Calculated properties

With HSEsol, we obtain for Pb3SnS2Se2 (Pmmm, No. 47) (-1% uniaxial strain parallel to [100]) a calculated band gap of 0.21 eV.

With RPBE, we obtain for Mg2Cd4ZnHgTe8 (Imm2) a calculated band gap of 0.96 eV.

Calculations on Mo4GaSe4S4 (Cm, No. 8) ([001] axis strained by -2.25%, remaining dimensions unchanged) with DFT (PBEsol) yield a calculated band gap of 0.00 eV.

Calculations on Ba2SnTiO6 (P4/mmm, No. 123) (strained +4.5% in shear between [100] and [001]) with PBEsol0 yield a calculated band gap of 4.26 eV.

With DFT (r2SCAN), we obtain for Pt2AlO4 (Fd-3m, No. 227) a calculated band gap of 0.00 eV.

Calculations on ZnCo2S4 (Fd-3m, No. 227) (+3% uniaxial strain parallel to [001]) with mBJ yield a calculated band gap of 1.55 eV.

With r2SCAN+rVV10, we obtain for HfWO4 (Cmmm, No. 65) a calculated band gap of 0.00 eV.

Calculations on a 2D sheet of CdI2 (biaxial strain ε∥ = +4%) with DFT (PBEsol) yield a calculated band gap of 2.59 eV.

With DFT (PBE), we obtain for Cu6TeSe5 (P3m1) (-2% biaxial strain in the (0001) plane) a calculated band gap of 0.00 eV.

Calculations on LiCu3Al4O8 (C2) with DFT (PBE) yield a calculated band gap of 1.29 eV.

Calculations on CdMg3O4 (Cm, No. 8) (strained +5.4% in shear between [010] and [001]) with PBE0@PBE yield a calculated band gap of 3.93 eV.

Calculations on MgZn4CdO6 (P3m1, No. 156) ((0001)-plane biaxial strain: +0.8%) with DFT (PBE) yield a calculated band gap of 0.45 eV.

With HSE06@PBE, we obtain for β-quartz GeO2 (at 4 GPa) a calculated band gap of 5.42 eV. In the lab, GeO2 (rutile, P42/mnm) at ambient pressure shows a band gap of 4.68 eV (10 K, optical absorption).

Calculations on SnS (F-43m) with LDA (VWN) yield a calculated band gap of 0.00 eV. Measurements on SnS (phase not stated) find a band gap of 1.11 eV (77 K, optical absorption).

Calculations on In3Ga3P5As (P3m1, No. 156) (strained +1.5% in shear between [1-100] and [0001]) with DFT (r2SCAN) yield a calculated band gap of 0.48 eV.

With HSE06@PBE, we obtain for InAlN2 (P3m1) (+3% uniaxial strain along [0001], other dimensions held) a calculated band gap of 1.61 eV. In the lab, Al0.5In0.5N (alloy, wurtzite, P63mc) shows an optical gap of 2.56 eV (film, sputtered on sapphire, degenerate n-type 10^20-10^21 cm-3, Burstein-Moss shifted).